DFT results

L12 Ti3Al was studied in PBEsol, where its atomic volume equals 16.0 Å³/atom. When Ti3Al (P63/mmc) is measured, the volume is 16.72 Å³/atom (300 K, diffraction).